Simulation summary

With LDA, we obtain for the monoclinic CuNiCo(100) surface [C2/m] (18.3 Å slab) a total magnetic moment per atom of 0.69 μB/atom.

Calculations on Sb substituting for Te in trigonal Te [P3121] (1.85% Sb) with PBEsol yield a length of lattice vector a of 4.330 angstrom, a lattice parameter c of 5.910 angstrom, a mean dopant-site bond length (CN = 2) of 2.921 angstrom and a volume change per atom of -0.192 %.

Calculations on the bcc Ta(001) surface (4.9 Å slab) with PBEsol yield an average nearest-neighbor distance ⟨d$_{NN}$⟩ of 2.722 angstrom, a vertical distance between the film's topmost and bottommost nuclei of 2.853 angstrom and a shortest interatomic distance d$_{min}$ of 2.722 angstrom.

Calculations on Li7AgAuN3 [R3m] with revPBE+D3 yield a m$_{h}$* (harmonic average over directions) of 1.522 mₑ.

With PBE, we obtain for tetragonal AlNiRuTa [P4mm] a length of lattice vector a of 3.043 angstrom, a lattice parameter c of 6.152 angstrom, a mass density of 10.72 g/cm³, an average nearest-neighbor distance ⟨d$_{NN}$⟩ of 2.607 angstrom and a shortest interatomic distance d$_{min}$ of 2.551 angstrom.

With HSE06@PBE, we obtain for a neutral Al-on-In antisite defect in rhombohedral Al$_{3}$InO$_{6}$ [R3] (periodic cell with 40 atoms) a calculated widest DOS gap near the Fermi level E$_{F}$ of 5.685 eV and a calculated highest occupied to lowest unoccupied eigenvalue gap of 5.685 eV.

With r2SCAN, we obtain for L12 Ni$_{3}$Fe [Pm$\bar{3}$m] a density of states N(E) averaged over approximately E$_{F}$ ± 0.4 eV of 0.566 states/eV per atom, a spin polarization near the Fermi level of -55.61 % and a maximum site-projected spin moment of 3.161 Bohr magnetons. In the lab, it shows an ordered moment of 2.75 μB (for Fe, neutron diffraction).

With MACE-MPA-0+D3(BJ) (machine-learned potential), we obtain for thortveitite-type Cd$_{2}$As$_{2}$O$_{7}$ [C2/m] a mean atomic volume of 14.2 Å³ per atom. Experimentally, it has a volume of 13.55 Å³/atom (293 K, diffraction).

Calculations on the 2H-AlP(11$\bar{2}$0) surface (9.7 Å slab) with HSE06@PBE yield a calculated VBM–CBM gap of 2.62 eV. Experiment gives bulk AlP (phase not stated) a band gap of 2.45 eV (approximate).

With PBEsol, we obtain for cubic GaAl$_{3}$As$_{4}$ [P$\bar{4}$3m] a mean atomic volume of 22.9 Å³ per atom.

With SevenNet-0 (machine-learned potential), we obtain for Ba2Ca2Li3MgZn4 [Pm] a bulk modulus B of 21 GPa.

Calculations on the orthorhombic AlGaN$_{2}$(100) surface [Pmn2$_{1}$] (4.8 Å slab) with PBE yield an average nearest-neighbor distance ⟨d$_{NN}$⟩ of 1.851 angstrom, a vertical distance between the film's topmost and bottommost nuclei of 3.264 angstrom and a shortest interatomic distance d$_{min}$ of 1.803 angstrom.

Calculations on the (001) surface of rock-salt NaCl [Fm-3m] (11.2 Å film) with HSE06@PBE yield a calculated lowest direct band-gap energy E$_{dir}$ of 6.370 eV. Measurements on bulk NaCl (Fm-3m) find a band gap of 8.97 eV.

Calculations on a neutral As-on-Ga antisite defect (site 3 of 3) in rhombohedral AlGa$_{5}$As$_{6}$ [R3] (relative to the pure elements, supercell of 48 atoms) with LDA (remark: doubtful: it includes the strain energy of another functional's geometry) yield an E$_{f}$ of 1.71 eV.

Calculations on the (100) surface of CaNi2Si2 [I4/mmm] (6.0 Å film) with LDA yield a calculated VBM–CBM gap of 0.00 eV.

With SevenNet-0 (machine-learned potential), we obtain for ZnCdSn2O6 [R3] a Voigt–Reuss–Hill shear modulus of 34.06 GPa, a Young's modulus E in the Hill approximation of 94.09 GPa, a largest normal-mode wavenumber at the simulation cell's Brillouin-zone center of 571.9 cm⁻¹, a mixing enthalpy with respect to R$\bar{3}$ CdSnO$_{3}$ and R$\bar{3}$ ZnSnO$_{3}$ of 9.263 meV atom⁻¹, a Poisson's ratio from the Hill-averaged bulk and shear moduli of 0.381 and a v$_{L}$ (polycrystal) of 5.161 km s⁻¹.

With r2SCAN, we obtain for the hexagonal Ni$_{3}$Hf(0001) surface [P6$_{3}$/mmc] (6.4 Å slab) (remark: doubtful: it includes the strain energy of another functional's geometry) a surface energy per unit area of 2.30 J/m2.

Calculations on a substitutional Co impurity at the Si site (site 6 of 9) in monoclinic SnGeCSi$_{9}$ [Cm] (5.56% Co-doped) with r2SCAN yield a density of states N(E) averaged over approximately E$_{F}$ ± 0.4 eV of 0.196 states/eV per atom.

With PW91, we obtain for the monoclinic Ti$_{2}$SiGe(010) surface [C2/m] (7.3 Å slab) a work function Φ of 3.99 eV.

With PBE, we obtain for the (10-10) surface of 4H-ZnS [P63mc] (13.3 Å film) an electron affinity χ of 4.00 eV. Experiment gives ZnS (cubic, F-43m) an electron affinity of 3.9 eV (298 K).

Calculations on a neutral W vacancy defect in tetragonal CrWO$_{4}$ [P$\bar{4}$2$_{1}$m] (relative to the pure elements, supercell of 24 atoms) with r2SCAN (remark: doubtful: it includes the strain energy of another functional's geometry) yield an E$_{f}$ of 4.80 eV.

With PBE, we obtain for GdScO3 [P-3m1] a maximum site-projected spin moment of 6.743 Bohr magnetons.

Calculations on the (110) surface of HfZrO4 [I41/a] (5.3 Å film) with LDA yield an average nearest-neighbor distance ⟨d$_{NN}$⟩ of 2.048 angstrom, a vertical distance between the film's topmost and bottommost nuclei of 4.465 angstrom and a shortest interatomic distance d$_{min}$ of 1.969 angstrom.

With PBE, we obtain for the tetragonal Ni$_{2}$YB$_{2}$C(100) surface [I4/mmm] (7.1 Å slab) a density of states N(E) averaged over approximately E$_{F}$ ± 0.2 eV of 0.510 states/eV per atom.